First-principles data

tetragonal MnFeZn4 [P4/mmm, No. 123], +1.6% uniaxial strain along [100], other dimensions held by r²SCAN (remark: without LO-TO splitting) → highest phonon wavenumber at q = 0 (without LO–TO splitting) 232 cm-1
rhombohedral Cu2SnCl6 [R3, No. 146], +3% biaxial strain in the (0001) plane, other dimensions held by HSE06+D3(BJ) (remark: without LO-TO splitting) → highest phonon wavenumber at q = 0 (without LO–TO splitting) 298 cm-1
hexagonal BaPtZn [P63/mmc, No. 194] by r²SCAN (remark: without LO-TO splitting) → highest phonon wavenumber at q = 0 (without LO–TO splitting) 170 cm-1
trigonal MgCd5S2Te4 [P3m1, No. 156] by PET-OMAD-S (machine-learned potential) (remark: without LO-TO splitting) → highest phonon wavenumber at q = 0 (without LO–TO splitting) 348 cm-1
trigonal Ga2AlNAs2 [P3m1, No. 156], on the lattice of In2AlNAs2 by HSE (remark: without LO-TO splitting) → highest phonon wavenumber at q = 0 (without LO–TO splitting) 530 cm-1
W2SiP [P4mm] by HSE (remark: without LO-TO splitting) → highest phonon wavenumber at q = 0 (without LO–TO splitting) 394 cm-1
rhombohedral MgHg6Te7 [R3m, No. 160], -0.8% uniaxial strain along [0001] by r²SCAN (remark: without LO-TO splitting) → highest phonon wavenumber at q = 0 (without LO–TO splitting) 257 cm-1
BaWF6 [Fm-3m] by PET-MAD-S 1.6 (machine-learned potential) (remark: without LO-TO splitting) → highest phonon wavenumber at q = 0 (without LO–TO splitting) 647 cm-1
tetragonal Ag4SnSb [P4mm, No. 99] by MACE-MPA-0 (machine-learned potential) (remark: without LO-TO splitting) → highest phonon wavenumber at q = 0 (without LO–TO splitting) 128 cm-1
BaRu2BP [I4mm] by SevenNet-l3i5 (machine-learned potential) (remark: without LO-TO splitting) → highest phonon wavenumber at q = 0 (without LO–TO splitting) 555 cm-1
monoclinic Ca5B3O9F [Cm, No. 8], +1.5% uniaxial strain along [010], other dimensions held by r²SCAN (remark: without LO-TO splitting) → highest phonon wavenumber at q = 0 (without LO–TO splitting) 1331 cm-1
B2PAs [Pmc21] by r²SCAN (remark: without LO-TO splitting) → highest phonon wavenumber at q = 0 (without LO–TO splitting) 772 cm-1
Ti2PtLiIn2 [P-6m2] by GGA-PBEsol (remark: without LO-TO splitting) → highest phonon wavenumber at q = 0 (without LO–TO splitting) 413 cm-1
tetragonal ordered MgSn0.5Si0.5N2 [I-42m, No. 121], at 4 GPa by r²SCAN (remark: without LO-TO splitting) → highest phonon wavenumber at q = 0 (without LO–TO splitting) 805 cm-1
hexagonal V4In3 [P6/mmm, No. 191] by HSE03 (remark: not the ground state; doubtful: the pseudopotential, basis or grid may have caused an error; without LO-TO splitting) → highest phonon wavenumber at q = 0 (without LO–TO splitting) 407 cm-1
β-cristobalite silica [I-42d, No. 122], +3.6% shear strain between [110] and [001] by r²SCAN (remark: without LO-TO splitting) → highest phonon wavenumber at q = 0 (without LO–TO splitting) 1138 cm-1 [measured: unstrained SiO2 (P42/mnm): highest zone-centre phonon = 966.2 cm⁻¹ (Raman)]
ZrAuZn4 [P6/mmm], +1.6% biaxial strain in the (11-20) plane by PET-MAD-S 1.6 (machine-learned potential) (remark: without LO-TO splitting) → highest phonon wavenumber at q = 0 (without LO–TO splitting) 231 cm-1
monoclinic VW2CN2 [C2, No. 5], at 15 GPa by PET-OMAD-S (machine-learned potential) (remark: without LO-TO splitting) → highest phonon wavenumber at q = 0 (without LO–TO splitting) 775 cm-1
tetragonal SnSSe [I41md, No. 109], +1.5% uniaxial strain along [110] by GGA-PBEsol (remark: without LO-TO splitting) → highest phonon wavenumber at q = 0 (without LO–TO splitting) 297 cm-1
tetragonal MgMoNi2C [P4/mmm, No. 123] by PET-OMat-S (machine-learned potential) (remark: without LO-TO splitting) → highest phonon wavenumber at q = 0 (without LO–TO splitting) 578 cm-1
tetragonal sodium tellurate [I-42m, No. 121] by GGA-PBEsol (remark: without LO-TO splitting) → highest phonon wavenumber at q = 0 (without LO–TO splitting) 773 cm-1
V2WMo [Fm-3m], at 3 GPa by SG4 (remark: without LO-TO splitting) → highest phonon wavenumber at q = 0 (without LO–TO splitting) 302 cm-1
Cd3Zn2Se2Te3 [R3m], -0.75% biaxial strain in the (0001) plane by HSE (remark: without LO-TO splitting) → highest phonon wavenumber at q = 0 (without LO–TO splitting) 218 cm-1
rhombohedral HfSn2S6 [R-3, No. 148] by rVV10 (remark: without LO-TO splitting) → highest phonon wavenumber at q = 0 (without LO–TO splitting) 311 cm-1